formula  symmetry  system  functional  remark  result  lab value
Sr2Ni2In3Sn3  C2  -  MACE-MPA-0 (machine-learned potential)  -  shear modulus (Hill average) 21.82 GPa; Young's modulus (Hill average) 57.49 GPa; highest zone-centre vibration of the computed cell 211.5 cm⁻¹; energy of mixing from SrNiSn3 and SrNiIn3 in the I4mm structure -16.14 meV/atom; Poisson's ratio (Hill average) 0.318; longitudinal speed of sound in a polycrystal 3.530 km/s  -
Al3Pb  Pm-3m  -  r2SCAN+rVV10  doubtful: the cell and its end members may not have kept one structure  energy of mixing from Pb and Al in the Fm-3m structure 374.8 meV/atom  -
BaBO3  P1  -  r2SCAN  -  volume 15.7 Å³ per atom  -
ordered InP0.2As0.6Sb0.2  R3m  -  vdW-DF3-opt2  -  energy of formation -0.14 eV per atom  -
CuCoO2 delafossite  -  -  PBEsol  -  volume 9.7 Å³ per atom  volume = 10.05 Å³/atom (diffraction)
WF3  C2/m  +0.8% biaxial strain in the (001) plane  HISS  -  computed smallest direct gap 1.301 eV  -
CsIrS2  R-3m  -  RPA@r2SCAN  -  energy of formation -0.86 eV per atom  -
KIrTe2  P-3m1  -  HSE06  -  mean electron mass 0.29 electron masses  -
LaGaSe2  Pm  -  MACE-MPA-0 (machine-learned potential)  -  bulk modulus 54 GPa  -
Zr8AgAuIn2  C2/m  -  LDA  -  density of states within about 0.4 eV of the Fermi level 0.958 states/eV per atom  -
InSbO3  Pna2_1  -  r2SCAN  doubtful: two programs disagree under PBEsol  lattice constant c 5.655 Å  -
La4S4TeSe  C2/m  -  PET-OMAD-S (machine-learned potential)  -  energy of formation -1.89 eV per atom  -
ZnTeO4  P2/c  P = 8 GPa  LMBJ  -  computed band gap 2.85 eV  -
LaRuAs2  R-3m  -  PET-MAD-S 1.6 (machine-learned potential)  without LO-TO splitting  top optical phonon 191 cm⁻¹  -
ScZnRhO4  Imma  -0.75% isotropic strain within the (100) plane  r2SCAN  -  energy relative to the unstrained cell 1.030 meV/atom; mean in-plane stress, positive in tension -1.945 GPa  -
ZrPdSn  F-43m  -1% biaxial strain in the (111) plane  HSE06  -  computed band gap 0.65 eV  -
cubic gallium antimonide  -  P = 1.5 GPa  PET-OMat-S (machine-learned potential)  -  volume 29.1 Å³ per atom  -
Ga2CS  I-42d  -  PET-OMat-S+D3(BJ) (machine-learned potential)  without LO-TO splitting  top optical phonon 701 cm⁻¹  -
TiSi5C6  P3m1  -  GFN1-xTB (tight binding)  -  computed smallest direct gap 0.850 eV  -
ScBiSb2Se2Te4  Pm  +0.5% biaxial strain in the (010) plane  vdW-DF-C09  -  volume 30.0 Å³ per atom  -
Mn4Rh4BiSb3  P-43m  -  PBEsol  -  energy of mixing from MnRhSb and MnRhBi in the F-43m structure 2.363 meV/atom; Poisson's ratio (Hill average) 0.381; longitudinal speed of sound in a polycrystal 4.313 km/s; transverse speed of sound in a polycrystal 1.891 km/s; elastic Debye temperature 240.7 K  -
LaAg2In  Fm-3m  -  r2SCAN  -  energy of formation -0.40 eV per atom  -
CaGeF6  Fm-3m  -  GLLB-SC  -  mean electron mass 0.85 electron masses  -
Zr5Cd  P4/mmm  -  r2SCAN  -  computed band gap 0.00 eV  -